r²SCAN predicts that CNa5NiO5 in Pmm2 has a formation energy per atom of -1.52 eV/atom. PBE0 gives B2Lu4O9 in Cm a computed E_gap of 6.67 eV. optB88-vdW gives Li7NdC2 in P4/mmm (remark: 4f moments left out) a magnetic moment per atom of 0.00 Bohr magnetons per atom. r²SCAN+U predicts that rubidium vanadium fluoride (RbVF3) in P63/mmc has a maximum magnetic moment on an individual atom of 2.23 μ_B, a magnetization of 0.00 T and an E(lowest non-FM order) − E(FM) of -79 meV per magnetic atom. r²SCAN gives Cs6BiTeF in F-43m an average volume per atom of 45.8 Å³ per atom. r²SCAN+rVV10 predicts that Sb2Sn5Te8 in I4/mmm has a magnetic moment per atom of 0.00 Bohr magnetons per atom. r²SCAN+rVV10 gives CrH3O5Ti in Cm a crystal density of 3.38 g/cm3, an energy above the convex hull of competing phases of 80 meV per atom and an atomization energy per atom of 5.04 eV/atom. r²SCAN predicts that B2BaO6Si in P21/c has a formation energy per atom of -2.93 eV/atom. r²SCAN gives CrV(BO3)2 in R-3 a computed E_gap of 1.00 eV. HSE gives BaGeLi2Se4 in I-42m a computed direct gap Eg^dir of 2.27 eV. Experimentally, it has a band gap of 2.4 eV (powder). r²SCAN gives rubidium platinum telluride (RbPtTe) in P63/mmc a crystal density of 7.07 g/cm3, an energy above the convex hull of competing phases of 140 meV per atom, an atomization energy per atom of 3.56 eV/atom and a N(EF) of 0.68 per eV per atom. GGA-PBE gives potassium barium copper fluoride (K2Ba2Cu3F12) in C2/m a magnetic moment per atom of 0.16 Bohr magnetons per atom.